Cd2AsCl (P3m1, No. 156), (0001)-plane biaxial strain: -2.4%
functional: PW91
remark: doubtful
energy relative to the unstrained structure: 9.537 meV/atom

CsBr (caesium bromide) (Fm-3m, No. 225), constrained to the CsCl lattice
functional: HSE06@PBE
calculated E_g^dir: 5.907 eV
measured: unstrained CsBr (CsCl type, Pm-3m): band gap 7.3 eV (mostly low-temperature values)

Pb2HfZrO6 (Fm-3m, No. 225)
functional: GGA-PBEsol
remark: without LO-TO splitting
highest Γ-point phonon frequency: 847 cm^-1

Pt4GeSi3 (Pm, No. 6), -0.5% [010] uniaxial strain
functional: GGA-PBEsol
first-shell Ge bond distance (max.): 2.904 Å
⟨ε_⊥⟩: 0.194 %

WMoS2Se2, atomically thin sheet, biaxially strained in plane by +0.75%
functional: GFN1-xTB (tight binding)
energy relative to the unstrained structure: 1.234 meV/atom
mean normal membrane stress (tension positive): 0.834 N/m

TaZrCN (R3m)
functional: GGA-PBEsol
E_form: -1.24 eV atom⁻¹

FeS2 (ferrous disulfide) (Pnnm, No. 58), constrained to the FeSe2 lattice
functional: GGA-PBEsol
Hill shear modulus: 77.87 GPa
E_VRH: 157.2 GPa
Poisson's ratio (Voigt–Reuss–Hill average): 0.009
speed of sound (longitudinal, polycrystalline): 6.139 km s⁻¹
polycrystalline transverse sound velocity: 4.320 km s⁻¹
measured: unstrained FeS2 (pyrite, Pa-3): shear modulus 132.5 GPa, Young's modulus 299.9 GPa, Poisson's ratio 0.137, longitudinal speed of sound 8.4 km/s, transverse speed of sound 5.18 km/s (isotropic polycrystalline average)

KMgLuN2 (P-4m2, No. 115), under 3 GPa
functional: GGA-PBEsol
remark: doubtful
calculated band-gap energy: 1.24 eV

Cs2TiCl4Br2 (Imm2, No. 44)
functional: PET-OMAD-S (machine-learned potential)
volume per atom: 30.8 Å^3/atom

full-Heusler Ni2MnSn
functional: CHGNet 0.3.0 (machine-learned potential)
lowest optical phonon frequency at Γ (imaginary shown as negative): 101.6 cm^-1

MgAl2O4 (magnesium aluminium oxide) (Imma, No. 74), +2.4% (010) biaxial strain, out-of-plane dimension fixed
functional: PET-OMat-S (machine-learned potential)
lowest optical phonon frequency at Γ (imaginary shown as negative): 208.2 cm^-1

2H-zinc monosulfide, (0001)-plane biaxial strain: +1.2%
functional: GGA-PBE
energy relative to the unstrained structure: 2.271 meV/atom
avg. in-plane stress (+ = tension): 1.655 GPa

ZnSiO3 (zinc metasilicate) (R32, No. 155)
functional: GGA-PBE
remark: doubtful
directionally averaged hole effective mass (harmonic mean): 1.317 m_0

SnPb3S4 (Cmmm, No. 65), under 6 GPa
functional: r²SCAN
calculated band-gap energy: 0.00 eV

BaCoV3O8 (R-3m)
functional: PBE+U
a-axis length: 5.936 Å
lattice parameter c: 19.39 Å

TaW7N8 (Fmm2, No. 42)
functional: LAK
average DOS within approximately ±0.4 eV of the Fermi level: 0.459 states/eV per atom

Sr2TiSnO6 (P4/mmm, No. 123), +0.5% [100] uniaxial strain
functional: MACE-MPA-0 (machine-learned potential)
energy relative to the unstrained structure: 0.236 meV/atom
σ (uniaxial, tension positive): 1.151 GPa

Pd3Ag3Sn2 (Pmm2, No. 25), (100)-plane biaxial strain: -2.4%
functional: GGA-PBE
calculated band-gap energy: 0.00 eV

MnFe2 (P-3m1, No. 164), (0001)-plane biaxial strain: +0.75%
functional: MACE-MPA-0 (machine-learned potential)
energy relative to the unstrained structure: 1.231 meV/atom
avg. in-plane stress (+ = tension): 2.351 GPa

Mg2Cd3HgTe6 (Cm, No. 8), +3% (100) biaxial strain, out-of-plane dimension fixed
functional: GGA-PBE
remark: doubtful
energy relative to the unstrained structure: 13.43 meV/atom

h-BN (P63/mmc), +5.4% shear strain between [1-100] and [11-20]
functional: MS2
m_e*: 0.55 m_0

8H-carborundum, (0001)-plane biaxial strain: +1%
functional: GFN1-xTB (tight binding)
volume per atom: 11.5 Å^3/atom
measured: unstrained SiC (8-layer polytype, P63mc): volume 10.34 Å³/atom (diffraction)

Ga4SSe2Te3, atomically thin sheet
functional: HSE06@PBE
calculated E_g^dir: 0.771 eV

Janus PtSSe (P3m1, No. 156), (0001)-plane biaxial strain: +1.6%
functional: PBE+D3(BJ)
volume per atom: 18.5 Å^3/atom